Benchmark for CeRhIn5 (P4/mmm)

Lattice constant a
- calculated, PBEsol: 4.628 Å
- calculated, RPBE: 4.766 Å
- calculated, revTPSS: 4.623 Å
- calculated, r2SCAN: 4.683 Å
- calculated, r2SCAN0: 4.661 Å
- calculated, LDA: 4.584 Å
- calculated, LAK: 4.797 Å
- calculated, revPBE: 4.751 Å
- calculated, HSE06: 4.673 Å
- calculated, HSEsol: 4.622 Å
- calculated, PBE: 4.711 Å
- calculated, PBE+D3: 4.647 Å
- calculated, BEEF-vdW: 4.758 Å
- calculated, PBE0: 4.675 Å
- lab: 4.652 Å (x-ray diffraction)
- lab: 4.653 Å (tetragonal HoCoGa5 type, single crystal, powder x-ray diffraction)
- lab: 4.656 Å (tetragonal)
- lab: 4.638 Å (tetragonal HoCoGa5-type, single crystal, 1.9 K, single-crystal neutron diffraction)